Calculated properties

B2AsSb (P3m1), -0.8% biaxial strain in the (0001) plane by GW (G0W0 from PBEsol) → calculated band gap 1.11 eV
NbPt2S2Te4 (P3m1), +2% biaxial strain in the (0001) plane by PBE+D3(BJ) → calculated band gap 0.00 eV
GaSe, sheet by HSE06@PBE → calculated band gap 2.80 eV
HgSrOTe (Cmcm) by HSE06@PBE → calculated band gap 0.73 eV
AuBr (P4_2/ncm) by optB88-vdW → calculated band gap 1.26 eV
Zn2NCl (R3m), -1% biaxial strain in the (0001) plane by PBE+D3 → calculated band gap 0.00 eV [experimental value: unstrained Zn2NCl (Pna21): band gap 3.21 eV]
α-B (R-3m), +3% uniaxial strain along [1-100] by LDA → calculated band gap 1.48 eV [experimental value: unstrained B (phase not stated): band gap 1.55 eV (298 K)]
anatase-type ZrO2 (I4_1/amd), -1% biaxial strain in the (110) plane by HSE06 → calculated band gap 5.54 eV [experimental value: ZrO2 (phase not stated): band gap 5.8 eV (gate oxide)]